DFT results

Task: estimate the DD-r2SCANH with spin-orbit coupling result for Zn$_{15}$In$_{2}$P$_{12}$ (zinc indium phosphide) in #15.
Answer: theoretical band gap 1.0 eV

Q: What does r2SCAN+rVV10 give for Na2Sn2O3 in I213?
A: The shear modulus is 29 GPa and the Young's modulus is 69 GPa.

Q: What does r²SCAN give for the Y-In compound YIn$_{2}$ in #141?
A: The formation energy is -0.6 eV/atom.

Q: What does r²SCAN give for Th$_{2}$CoB$_{10}$ (thorium cobalt boride) in #55?
A: The volume is 10 Å³/atom.
In the lab, it shows a volume of 10.16 Å³/atom (diffraction).

Q: What does r2SCAN+rVV10 give for the (010) surface of SrSbO2I in Cmcm?
A: The ionization potential is 6.2 eV.

Task: estimate the r²SCAN result for ScGaO$_{3}$ (scandium gallium oxide) in #160.
Answer: density 4.91 g/cm³, energy above competing phases 35 meV/atom and cohesive energy 6.02 eV/atom

Task: estimate the r²SCAN result for the (121) surface plane of HoScS$_{3}$ (holmium scandium sulfide) in #62.
Answer: surface energy 0.7 J/m2

Q: What does r²SCAN give for CsCu$_{2}$Se$_{2}$ (cesium copper selenide) in #139?
A: The magnetic moment is 0.0 μB/atom.

Q: What does r²SCAN give for alumotantite (TaAlO$_{4}$)?
A: The lattice thermal conductivity in its best direction at 300 K by the Boltzmann equation in r2SCAN is 14.09 W/(m K) and the ratio of the lattice thermal conductivity to the linear expansion at 300 K in r2SCAN is 2.57 MW/m.

Q: What does r²SCAN give for Sc3CoC4 in Immm (spin-orbit: if heavy)?
A: The logarithmic mean energy of the phonons that couple in r2SCAN, with any correction for spin-orbit coupling is 34.8 meV, the London penetration depth without defects in r2SCAN, with any correction for spin-orbit coupling is 73 nm, the coherence length without defects in r2SCAN, with any correction for spin-orbit coupling is 741 nm and the product of λ and the phonons' mean square energy in r2SCAN, with any correction for spin-orbit coupling is 921 meV².

Q: What does HSE06 give for InAl4N5 in P21?
A: The theoretical band gap is 4.2 eV.
When Al0.8In0.2N (alloy, P63mc) is measured, the band gap is 4.44 eV (film, in the basal plane, 300 K, spectroscopic ellipsometry).

Task: estimate the r²SCAN result for AlGePN$_{4}$ in #24.
Answer: bulk modulus 228 GPa

Q: What does r²SCAN give for the Sc-Mg-Al compound ScMgAl$_{2}$ in #123 (spin-orbit: if heavy)?
A: The resistivity at 300 K of a square wire 8 nm wide in r2SCAN, with any correction for spin-orbit coupling is 24.8 μΩ cm and the product of density and phonon-limited resistivity at 300 K is 20.7 μΩ cm g/cm³.

Q: What does HSE06 give for Si$_{13}$As$_{9}$ in #10?
A: The theoretical band gap is 1.5 eV.

Task: estimate the r2SCAN with the gap of HSE06, with independent particles result for pyrite-type PdF$_{2}$.
Answer: film's extinction coefficient k at 193 nm 0.08 and film's refractive index n at 193 nm 1.84

Q: What does r²SCAN give for TmS in P63/mmc (remark: 4f moments left out)?
A: The magnetic moment is 0.0 μB/atom.

Task: estimate the r2SCAN+rVV10, without spin-orbit coupling, at 300 K result for TlYTe$_{4}$ (thallium yttrium telluride) in #125.
Answer: density-of-states mass of the electrons 1.09 mₑ and density-of-states mass of the holes 1.05 mₑ

Task: estimate the r2SCAN+rVV10 result for Ge$_{3}$Se$_{2}$ in #164.
Answer: density 5.06 g/cm³, energy above competing phases 110 meV/atom, cohesive energy 3.59 eV/atom and states at Fermi level 0.04 per eV per atom

Q: What does full matrix elements in PBEsol, on HSE06's bands give for CuAlS2 in Pmc21 (carriers: electrons)?
A: The electron mobility from full matrix elements is 540 cm²/(V s).

Task: estimate the r²SCAN result for Mg$_{5}$Al$_{16}$O$_{3}$ (magnesium aluminum oxide) in #139.
Answer: bulk modulus 83 GPa

Q: What does r2SCAN+rVV10 give for GeAt$_{2}$ in #164?
A: The volume is 38 Å³/atom.

Q: What does HSE06 give for CaSi2C2 in R-3m?
A: The theoretical band gap is 0.3 eV.

Task: estimate the r²SCAN result for BaB$_{4}$O$_{7}$ in #31.
Answer: volume 9 Å³/atom

Q: What does r2SCAN+rVV10 give for Ba$_{2}$AuP (barium gold phosphide) in #141?
A: The formation energy is -1.0 eV/atom.

Task: estimate the r²SCAN result for AlY$_{2}$TeSeBr$_{3}$Cl$_{2}$ in #5.
Answer: volume 34 Å³/atom

Q: What does r2SCAN+rVV10 give for SrCa3Al2Ge2O12 in R3m?
A: The magnetic moment is 0.0 μB/atom.

Task: estimate the r²SCAN result for Y$_{2}$Ca$_{2}$TeSe$_{3}$ in #166.
Answer: width of the clear window above the lowest plasmon 0.00 eV, width of the hyperbolic range of photon energy 0.80 eV, chroma C* 31, lightness L* 53, redness a* 24 and yellowness b* 20

Q: What does linear response in r2SCAN give for HoYRu2B4 in Pmn21?
A: The electron-phonon coupling λ is 1.17.

Q: What does r²SCAN give for GaIn$_{2}$ZnMg$_{2}$As$_{3}$Se$_{3}$ in #25?
A: The magnetic moment is 0.0 μB/atom.

Q: What does r²SCAN give for LiAlSi in F-43m?
A: The volume is 17 Å³/atom.
Experiment gives it a volume of 17.38 Å³/atom (diffraction).

Task: estimate the r2SCAN with independent particles and HSE06's gap, at long wavelengths result for ThSiO$_{4}$ in #88 (gap: HSE06, wavelength: 589, thickness: 500).
Answer: long-wave refractive index by independent particles 1.88 and long-wave birefringence by independent particles 0.016
When ThSiO4 (tetragonal, I41/amd) is measured, the refractive index is 1.8 (single value listed).

Q: What does r2SCAN+rVV10 give for Ta2Ru4CdGe in I41/amd?
A: The volume is 15 Å³/atom.